Computed values

Task: estimate the r²SCAN result for Al2Pd (space group I4/mmm, No. 139).
Answer: magnitude of e²qQ/h at the Al site 5.74 MHz and Al NQR frequency ν_NQR (highest line) 1.72 MHz

Q: What does r²SCAN give for CuCoLa2N (space group P4/mmm, No. 123)?
A: The magnitude of e²qQ/h at the Co site is 76.8 MHz, the Co NQR frequency ν_NQR (highest line) is 16.4 MHz, the Vzz(Cu) is -0.67 ×10²¹ V/m², the copper electric field gradient (EFG) asymmetry parameter is 0.95, the magnitude of e²qQ/h at the Cu site is 3.54 MHz and the Cu NQR frequency ν_NQR (highest line) is 2.02 MHz.

Task: estimate the r2SCAN+U result for RbBa2Cr2F11 (space group I4/mmm).
Answer: magnitude of e²qQ/h at the Ba site 16.2 MHz, Ba NQR frequency ν_NQR (highest line) 8.11 MHz, Vzz(Cr) 0.80 ×10²¹ V/m², chromium electric field gradient (EFG) asymmetry parameter 0.00, magnitude of e²qQ/h at the Cr site 2.90 MHz and Cr NQR frequency ν_NQR (highest line) 1.45 MHz

Task: estimate the r²SCAN result for Ca2NH (space group Fd-3m).
Answer: magnitude of e²qQ/h at the N site 0.547 MHz, N NQR frequency ν_NQR (highest line) 0.410 MHz, Vzz(H) -0.01 ×10²¹ V/m², hydrogen electric field gradient (EFG) asymmetry parameter 0.00, magnitude of e²qQ/h at the H site 0.0007 MHz and H NQR frequency ν_NQR (highest line) 0.0005 MHz

Q: What does r²SCAN give for Pd2SrSb (space group Pnma, No. 62)?
A: The magnitude of e²qQ/h at the Pd site is 118 MHz, the Pd NQR frequency ν_NQR (highest line) is 31.8 MHz, the Vzz(Sb) is 14.7 ×10²¹ V/m², the antimony electric field gradient (EFG) asymmetry parameter is 0.40, the magnitude of e²qQ/h at the Sb site is 193 MHz and the Sb NQR frequency ν_NQR (highest line) is 56.2 MHz.

Q: What does r²SCAN give for Li2MgPt2O6 (space group C2/m)?
A: The magnitude of e²qQ/h at the Mg site is 8.38 MHz and the Mg NQR frequency ν_NQR (highest line) is 2.34 MHz.

Q: What does r2SCAN+U give for Na4UMo4O16 (space group I41/a)?
A: The magnitude of e²qQ/h at the Mo site is 2.00 MHz and the Mo NQR frequency ν_NQR (highest line) is 0.563 MHz.

Q: What does r²SCAN give for Pt2SrBa (space group P-6m2, No. 187)?
A: The magnitude of e²qQ/h at the Sr site is 48.8 MHz and the Sr NQR frequency ν_NQR (highest line) is 8.13 MHz.

Task: estimate the r²SCAN result for AlRe3Sc2 (space group P63/mmc, No. 194).
Answer: magnitude of e²qQ/h at the Re site 1162 MHz, Re NQR frequency ν_NQR (highest line) 313 MHz, Vzz(Al) -2.78 ×10²¹ V/m², aluminum electric field gradient (EFG) asymmetry parameter 0.00, magnitude of e²qQ/h at the Al site 9.84 MHz and Al NQR frequency ν_NQR (highest line) 2.95 MHz

In experiments on Ga2Ba (P6/mmm), the quadrupole coupling is 18.4 MHz (for Ga, for ⁶⁹Ga, by nuclear magnetic resonance, on a powder).
Task: estimate the r²SCAN result for Ga2Ba (space group Imma, No. 74).
Answer: magnitude of e²qQ/h at the Ga site 5.83 MHz and Ga NQR frequency ν_NQR (highest line) 3.14 MHz

Task: estimate the r²SCAN result for Cu2Cs2F7 (space group C2/m, No. 12).
Answer: magnitude of e²qQ/h at the Cu site 99.2 MHz and Cu NQR frequency ν_NQR (highest line) 50.5 MHz

Q: What does r²SCAN give for NaCaYS3O12 (space group R3c, No. 161)?
A: The magnitude of e²qQ/h at the S site is 2.75 MHz and the S NQR frequency ν_NQR (highest line) is 1.49 MHz.

Q: What does r²SCAN give for GaCuTi (space group P63/mmc, No. 194)?
A: The magnitude of e²qQ/h at the Cu site is 9.73 MHz, the Cu NQR frequency ν_NQR (highest line) is 4.88 MHz, the Vzz(Ga) is 8.81 ×10²¹ V/m², the gallium electric field gradient (EFG) asymmetry parameter is 0.01, the magnitude of e²qQ/h at the Ga site is 36.4 MHz and the Ga NQR frequency ν_NQR (highest line) is 18.2 MHz.

Task: estimate the r²SCAN result for CaMn6Ge6 (space group P6/mmm).
Answer: magnitude of e²qQ/h at the Mn site 37.9 MHz and Mn NQR frequency ν_NQR (highest line) 10.7 MHz

Q: What does r²SCAN give for Pt5PdTi2 (space group Pbam, No. 55)?
A: The magnitude of e²qQ/h at the Pd site is 93.2 MHz and the Pd NQR frequency ν_NQR (highest line) is 27.9 MHz.

Task: estimate the r²SCAN result for Sn2GaZn2Ag7 (space group Cmmm, No. 65).
Answer: magnitude of e²qQ/h at the Ga site 5.19 MHz, Ga NQR frequency ν_NQR (highest line) 2.61 MHz, Vzz(Sn) 6.68 ×10²¹ V/m² and tin electric field gradient (EFG) asymmetry parameter 0.58

Task: estimate the r²SCAN result for NaZnSO4F (space group C2/c, No. 15).
Answer: magnitude of e²qQ/h at the Zn site 18.5 MHz, Zn NQR frequency ν_NQR (highest line) 5.38 MHz, Vzz(S) 0.41 ×10²¹ V/m², sulfur electric field gradient (EFG) asymmetry parameter 0.62, magnitude of e²qQ/h at the S site 0.690 MHz and S NQR frequency ν_NQR (highest line) 0.367 MHz

Q: What does r2SCAN+rVV10 give for C6H4BClF3NO2 (space group C2/c)?
A: The magnitude of e²qQ/h at the N site is 4.08 MHz, the N NQR frequency ν_NQR (highest line) is 3.16 MHz, the Vzz(Cl) is 34.5 ×10²¹ V/m², the chlorine electric field gradient (EFG) asymmetry parameter is 0.19, the magnitude of e²qQ/h at the Cl site is 68.2 MHz and the Cl NQR frequency ν_NQR (highest line) is 34.3 MHz.

Task: estimate the r²SCAN result for Ba2Pt6SbP (space group C2/m).
Answer: magnitude of e²qQ/h at the Sb site 72.8 MHz, Sb NQR frequency ν_NQR (highest line) 20.4 MHz, Vzz(P) 1.58 ×10²¹ V/m² and phosphorus electric field gradient (EFG) asymmetry parameter 0.57

Q: What does r²SCAN give for In2ZnY3 (space group P4/mmm, No. 123)?
A: The magnitude of e²qQ/h at the In site is 109 MHz and the In NQR frequency ν_NQR (highest line) is 18.2 MHz.

Q: What does r²SCAN give for In3CuIr2La3 (space group P-62m, No. 189)?
A: The magnitude of e²qQ/h at the Cu site is 3.71 MHz, the Cu NQR frequency ν_NQR (highest line) is 1.86 MHz, the Vzz(In) is 1.93 ×10²¹ V/m², the indium electric field gradient (EFG) asymmetry parameter is 0.29, the magnitude of e²qQ/h at the In site is 36.0 MHz and the In NQR frequency ν_NQR (highest line) is 5.96 MHz.

Task: estimate the r²SCAN result for PdNiLa (space group Immm, No. 71).
Answer: magnitude of e²qQ/h at the Ni site 4.34 MHz, Ni NQR frequency ν_NQR (highest line) 2.18 MHz, Vzz(Pd) 7.89 ×10²¹ V/m², palladium electric field gradient (EFG) asymmetry parameter 0.20, magnitude of e²qQ/h at the Pd site 126 MHz and Pd NQR frequency ν_NQR (highest line) 37.5 MHz

Q: What does r²SCAN give for La2Mg2Rh4B (space group I4/mmm)?
A: The magnitude of e²qQ/h at the B site is 1.57 MHz and the B NQR frequency ν_NQR (highest line) is 0.783 MHz.

Task: estimate the r²SCAN result for SnZnCa (space group Pnma, No. 62).
Answer: magnitude of e²qQ/h at the Zn site 8.69 MHz, Zn NQR frequency ν_NQR (highest line) 2.59 MHz, Vzz(Sn) -4.80 ×10²¹ V/m² and tin electric field gradient (EFG) asymmetry parameter 0.82

Q: What does r2SCAN+rVV10 give for Rb2HgCl2F2 (space group I4/mmm)?
A: The magnitude of e²qQ/h at the Cl site is 24.3 MHz, the Cl NQR frequency ν_NQR (highest line) is 12.2 MHz, the Vzz(F) is 8.57 ×10²¹ V/m² and the fluorine electric field gradient (EFG) asymmetry parameter is 0.18.

Task: estimate the r2SCAN+rVV10 result for NaAsI4 (space group C2/c, No. 15).
Answer: magnitude of e²qQ/h at the As site 48.6 MHz and As NQR frequency ν_NQR (highest line) 25.7 MHz

Q: What does r²SCAN give for Ca2LaSi6 (space group P6/mmm)?
A: The magnitude of e²qQ/h at the La site is 7.10 MHz, the La NQR frequency ν_NQR (highest line) is 1.52 MHz, the Vzz(Si) is -2.49 ×10²¹ V/m² and the silicon electric field gradient (EFG) asymmetry parameter is 0.28.

Task: estimate the r²SCAN result for Co2HfSc2 (space group C2/c, No. 15).
Answer: magnitude of e²qQ/h at the Hf site 1870 MHz, Hf NQR frequency ν_NQR (highest line) 383 MHz, Vzz(Co) 2.24 ×10²¹ V/m², cobalt electric field gradient (EFG) asymmetry parameter 0.23, magnitude of e²qQ/h at the Co site 22.7 MHz and Co NQR frequency ν_NQR (highest line) 4.84 MHz

Q: What does r²SCAN give for TiSrGe3 (space group P63/mmc, No. 194)?
A: The magnitude of e²qQ/h at the Ti site is 10.7 MHz, the Ti NQR frequency ν_NQR (highest line) is 2.30 MHz, the Vzz(Ge) is -3.68 ×10²¹ V/m², the germanium electric field gradient (EFG) asymmetry parameter is 0.75, the magnitude of e²qQ/h at the Ge site is 17.4 MHz and the Ge NQR frequency ν_NQR (highest line) is 2.77 MHz.

Q: What does r²SCAN give for MoNbKO6 (space group P3, No. 143)?
A: The magnitude of e²qQ/h at the Nb site is 55.2 MHz, the Nb NQR frequency ν_NQR (highest line) is 9.19 MHz, the Vzz(Mo) is 3.50 ×10²¹ V/m², the molybdenum electric field gradient (EFG) asymmetry parameter is 0.00, the magnitude of e²qQ/h at the Mo site is 1.86 MHz and the Mo NQR frequency ν_NQR (highest line) is 0.559 MHz.

Task: estimate the r²SCAN result for RbSmMo2O8 (space group Pbcn).
Answer: magnitude of e²qQ/h at the Mo site 4.45 MHz and Mo NQR frequency ν_NQR (highest line) 1.31 MHz

Q: What does r²SCAN give for Al2SrGe2 (space group P-3m1, No. 164)?
A: The magnitude of e²qQ/h at the Al site is 0.571 MHz, the Al NQR frequency ν_NQR (highest line) is 0.171 MHz, the Vzz(Ge) is -0.44 ×10²¹ V/m², the germanium electric field gradient (EFG) asymmetry parameter is 0.00, the magnitude of e²qQ/h at the Ge site is 2.10 MHz and the Ge NQR frequency ν_NQR (highest line) is 0.350 MHz.